Calculations on orthorhombic La2RuPtSi6 [Amm2, No. 38] with GGA-PBEsol yield a polycrystalline P-wave velocity of 5.594 km s⁻¹, a polycrystalline transverse sound velocity of 3.119 km s⁻¹ and a Debye temperature from elastic wave velocities of 395.7 K.
Calculations on tetragonal Li2Mg2SbBi [P4mm, No. 99] with TASK yield a computed band gap of 1.53 eV.
Calculations on tetragonal Li2PbGeS4 [I-42m, No. 121] with GGA-PBEsol yield a computed direct band gap of 2.241 eV.
With GGA-PBEsol, we obtain for monoclinic RbNaMgO2 [C2/c, No. 15] (-1.5% biaxial strain in the (001) plane) a static εr of 12.1.
Calculations on orthorhombic Ge2Sn [Imm2, No. 44] with GGA-PBEsol (remark: metallic, and in good metals electrons carry most of the heat; the lattice part leaves out scattering by electrons, so may be too high) yield a lowest zone-center optical phonon frequency (negative if imaginary) of 53.13 cm⁻¹, an average lattice thermal conductivity at 300 K of 20.33 W/m-K and an average lattice thermal conductivity of the isotopically pure crystal at 300 K of 21.71 W/m-K.
With HSE06, we obtain for hexagonal FrScTe2 [P63/mmc, No. 194] an average electron effective mass of 0.51 m_0.
With rev-vdW-DF2, we obtain for hexagonal ZrCuSn [P-6m2, No. 187] an average volume per atom of 18.8 Å³ per atom.
With mBJ, we obtain for cubic InHgF3 [Pm-3m, No. 221] (remark: doubtful) a directionally averaged hole effective mass (harmonic mean) of 0.925 m_0.
Calculations on trigonal Ca2MgH6 [P-3m1, No. 164] with PET-OMAD-S (machine-learned potential) (remark: without LO-TO splitting) yield a maximum zone-center phonon frequency (no LO-TO splitting) of 1367 cm⁻¹.
Calculations on cubic GeP2 [Pa-3, No. 205] with HSE06 yield a DOS near EF (about ±0.4 eV) of 0.175 states/eV per atom.
Calculations on rhombohedral CdCN2 [R-3m, No. 166] (+1.6% biaxial strain in the (11-20) plane, other dimensions held) with DD-RSH-CAM yield a computed band gap of 4.26 eV.
With mBEEF, we obtain for A15 Mo3Ir (+2% uniaxial strain along [111]) a DOS near EF (about ±0.2 eV) of 1.038 states/eV per atom, an energy difference ΔE with respect to the unstrained lattice of 4.685 meV atom⁻¹ and a uniaxial stress (+ tensile, − compressive) of 5.124 GPa.
With GGA-PBEsol, we obtain for monoclinic CaBi2SO3 [Cm, No. 8] (remark: doubtful: the cell and its end members may not have kept one structure) an energy relative to the composition-weighted average of CaBi2O4 and CaBi2S4 in their C2/m forms of 53.31 meV atom⁻¹.
With HSE06, we obtain for monoclinic BiSb3O2Se4 [Cm, No. 8] a computed band gap of 0.96 eV.
Calculations on monoclinic KBiO2 [C2/c, No. 15] (+1% biaxial strain in the (010) plane) with r²SCAN yield an a of 7.933 Å, a b lattice parameter of 7.874 Å, a c of 6.026 Å, a volumetric mass density of 6.030 g/cc, a mean distance to the closest neighbouring atom of 2.249 Å and a minimum distance from Bi to its nearest neighbors of 2.088 Å. In the lab, KBiO2 (C2/c) shows a = 7.831, b = 7.909, c = 5.969 Å (single crystal, single-crystal diffraction, on the paper's own axes).
With PET-MAD-S 1.6 (machine-learned potential), we obtain for rhombohedral HfZn3Ga3 [R-3m, No. 166] a heat of formation of -0.18 eV/atom.